Ir3PdCu2 (space group P4mm) by r²SCAN -> atomic volume 13.5 Å3/atom
YSi2 (space group P6/mmm) by LDA+SOC -> calculated band gap Eg 0.00 eV [expt.: YSi2 (phase not stated): band gap = 0 eV (metallic, no gap)]
HfNb4 (space group C2/m), on the lattice of TiNb4 by r²SCAN -> mean nearest-neighbour distance 2.800 Å, mean Hf-site bond distance (CN = 14) 3.042 Å
NbMo₂Si₃C₆ (space group P3m1) by DFT-LDA -> electronic density of states near the Fermi level (within about 0.4 eV) 0.432 states/eV per atom
Cd2Hg2Te3S (space group P1), -3% uniaxial strain along [001], other dimensions held by HSE -> calculated direct band gap 0.758 eV, E(ε) − E(0) 5.397 meV atom⁻¹, uniaxial tensile stress (negative in compression) -1.703 GPa
Ag₅Mg₃ (space group C2/m) by PET-OMAD-S (machine-learned potential) -> bulk modulus 77 GPa
Au₂SnBi (space group P3m1) by optB88-vdW -> electronic density of states near the Fermi level (within about 0.4 eV) 0.400 states/eV per atom
BiNiO₃ (space group Imma) by OFR2 -> magnetization M 0.19 μ_B/atom
Rb3NbTe4 (space group I-43m) by MACE-MPA-0 (machine-learned potential) -> ΔHf -0.82 eV/atom
Be₄ZnTe₅ (space group I4̄m2) by HSE -> effective mass of electrons 0.38 m₀
HfPtO₄ (space group C2/m) by HSE06+D3 -> calculated band gap Eg 3.18 eV
beta-SnS (space group Cmcm), under uniaxial strain of +1.6% in the [010] direction by r2SCAN+rVV10 -> longest Sn–X distance (X = first-shell neighbor) 2.891 Å, strain averaged over the two transverse directions -0.131 %
CdPbHg₄Zn₂Te₈ (space group Cm) by PBEsol+D3(BJ) -> calculated direct band gap 0.232 eV
Ru3Te4 (space group R-3m) by r2SCAN+rVV10 -> ΔHf 0.04 eV/atom
C₈H₄N₂S₂ (space group P2₁/c), under an applied pressure of 2 GPa by DFT-LDA -> directionally averaged hole effective mass (harmonic mean) 2.076 m₀
BaLa₂Hg₄ (space group Immm) by SevenNet-l3i5 (machine-learned potential) -> frequency of the lowest Γ-point optical mode (negative values denote imaginary frequencies) 21.64 cm^-1
WVO₄ (space group I4₁md) by GGA-PBEsol -> ΔHf -2.25 eV/atom
RTP (RbTiPO₅) by TASK (remark: doubtful) -> effective mass of electrons 2.39 m₀
In₄P₃As (space group R3m) by DD-RSH-CAM -> calculated direct band gap 1.006 eV
B19 WIr (space group Pmma) by r²SCAN -> ΔHf -0.30 eV/atom
Hg₄SrAs₂ (space group R3̄m), under uniaxial strain of -2.4% in the [112̄0] direction by TM -> electronic density of states near the Fermi level (within about 0.2 eV) 0.324 states/eV per atom
NaGaCr₂O₈ (space group C2/m) by GGA-PBEsol -> ΔHf -1.88 eV/atom
CdZn₃S₄ (space group I4̄2m) by HSE -> calculated direct band gap 2.899 eV [expt.: Cd0.25Zn0.75S (alloy, P63mc): band gap = 3.2 eV (film, optical absorption)]
C₂₂H₃₂Se₄ (space group P1̄) by rVV10 (remark: doubtful) -> effective mass of electrons 4.68 m₀
Cs₂RbTl₃I₆ (space group C2/m) by GGA-PBEsol -> atomic volume 46.8 Å3/atom
Na2TlFeO4 (space group P2/m) by GGA-PBEsol -> maximum local spin moment 3.845 Bohr magnetons
CsScMnCl₆ (space group P312) by HSE -> magnetization M 0.56 μ_B/atom
Rh5Cu2 (space group Immm), on the lattice of Co5Cu2 by BEEF-vdW -> calculated band gap Eg 0.00 eV
Sb2Se2S (space group R3m) by r2SCAN+rVV10 -> effective mass of electrons 0.22 m₀
Ba₃MgTa₂S₉ (space group P3̄m1) by TASK -> directionally averaged hole effective mass (harmonic mean) 0.615 m₀
ZrSnPtS₆ (space group P3m1), (0001) plane strained biaxially by +1%, remaining dimensions unchanged by MVS -> effective mass of electrons 0.70 m₀
Mg₃Pb₃Cu₄In₄ (space group Cm), Cm-ordered, unlike-pair fraction 38% by optPBE-vdW -> electronic density of states near the Fermi level (within about 0.4 eV) 0.357 states/eV per atom